DFT results

HSE run on CuAu-ordered GaP0.5As0.5, -2% biaxial strain in the (001) plane finished: calculated energy band gap = 1.67 eV [measured: unstrained GaP0.5As0.5 (alloy, F-43m): band gap 2.0 eV (300 K)]
AM05 run on B2 IrAl (Pm-3m), at 8 GPa finished: calculated energy band gap = 0.00 eV
HSE06@PBE run on tetragonal ordered Ga0.5Al0.5Sb (I-42d, no. 122) finished: calculated energy band gap = 1.35 eV
LDA run on monoclinic AlBN2 (Cm, no. 8), +1% biaxial strain in the (001) plane finished: calculated energy band gap = 2.84 eV
GGA-PBEsol run on zinc-blende BeTe finished: calculated energy band gap = 1.83 eV [measured: band gap 2.7 eV (zincblende)]
HSE06@PBE run on orthorhombic ordered Sn0.5Si0.5O2 (Cmmm, no. 65) finished: calculated energy band gap = 4.04 eV
GGA-PBE run on alpha-WB (I41/amd) finished: calculated energy band gap = 0.00 eV [measured: band gap 0 eV (a metal, no gap)]
HSE06@PBE run on rutile-type SiO2, at 4 GPa finished: calculated energy band gap = 7.76 eV [measured: SiO2 (P42/mnm) at ambient pressure: optical gap 8.75 eV (single crystal, 290 K, optical absorption threshold)]
GW (G0W0@PBE) run on cubic HfNiSi (F-43m, no. 216) finished: calculated energy band gap = 1.30 eV
PBEsol+D3(BJ) run on CdTe finished: calculated energy band gap = 0.76 eV [measured: band gap 1.56 eV (zincblende, 300 K)]
rev-vdW-DF2 run on rock-salt CaTe (Fm-3m), at 1.5 GPa finished: calculated energy band gap = 1.36 eV [measured: CaTe (Fm-3m) at ambient pressure: optical gap 4.1 eV]
PBE0 run on OsSe2 (Pnnm) finished: calculated energy band gap = 1.67 eV